DFT results

With r2SCAN, we obtain for In3AsSb2 (P-3m1) (-0.8% uniaxial strain along [0001]) a lattice constant a of 4.179 angstrom, a lattice parameter c of 20.95 angstrom, a density of 6.948 g/cm3, an avg. NN distance r_NN of 2.942 angstrom, a shortest Sb–X distance (X in the first shell) of 2.998 angstrom and a longest Sb bond length in the first coordination shell of 3.089 angstrom.

Calculations on C8H4I2O2 (#15) with HSE06+D3(BJ) yield a calculated E_g of 4.37 eV.

Calculations on Nb2Pt3S8 (#164) with LDA (remark: doubtful) yield a harmonic mean of the directional hole effective masses of 1.856 m0.

Experiment gives CuSbS2 (Pnma) an optical gap of 1.4 eV (taken as an indirect edge, at an unstated temperature, by diffuse reflectance, on a powder). With evGW@r²SCAN, we obtain for chalcostibite copper antimony disulfide a calculated E_g of 1.37 eV.

In the lab, unstrained GeSe (Pnma) shows a band gap of 1.0 eV (single crystal, optical absorption). With HSE06, we obtain for germanium selenide (#194) (+2.4% isotropic strain within the (10-10) plane) a calculated E_g of 0.00 eV.

Calculations on ZnPbSn4Se6 (#12) with HSE06 yield a calculated E_g of 0.55 eV.

With r²SCAN+rVV10, we obtain for MgAlInHfO6 (R3) a ΔH_f of -3.07 eV atom⁻¹.

Calculations on ZnP2 (R3m) (-1% biaxial strain in the (11-20) plane) with LDA yield a density of electronic states g(E) within roughly 0.2 eV on either side of the Fermi level of 0.317 states/eV per atom, a mean carrier speed at the Fermi energy of 9.505 10⁵ m/s, an energy difference ΔE with respect to the unstrained lattice of 1.758 meV atom⁻¹ and a mean in-plane stress σ_∥ (positive = tensile) of -1.912 GPa.

With PBEsol+SOC, we obtain for NiCdO2 (#47) a magnetization M of 0.00 μB per atom.

Calculations on Ga2CaGeO6 (#148) with MACE-MPA-0 (machine-learned potential) yield a ΔH_f of -2.21 eV atom⁻¹.

Calculations on HgCu2SiSe2Te2 (#39) with r2SCAN yield a ΔH_f of -0.21 eV atom⁻¹.

With r²SCAN+SOC, we obtain for MoPtAu (Cmmm) (on the lattice of MoPdPt) a density of electronic states g(E) within roughly 0.2 eV on either side of the Fermi level of 0.665 states/eV per atom.

With RPA@PBEsol, we obtain for FeHf2N (#166) (remark: doubtful: it includes the strain energy of another functional's geometry) a ΔH_f of -0.78 eV atom⁻¹.

Calculations on Ti4Mo5Al (P4/mmm) with PET-OMat-S (machine-learned potential) yield a ΔH_f of -0.05 eV atom⁻¹.

With r2SCAN, we obtain for MoTiZr2N4 (#10) (-1.5% isotropic strain within the (100) plane) a lattice constant a of 5.400 angstrom, a b-axis length of 3.113 angstrom, a lattice parameter c of 5.423 angstrom, a density of 7.381 g/cm3, an avg. NN distance r_NN of 2.175 angstrom and a shortest Ti–X distance (X in the first shell) of 2.143 angstrom.

With DD-RSH-CAM, we obtain for C10H15N3O8 (#1) a calculated direct band gap of 8.178 eV.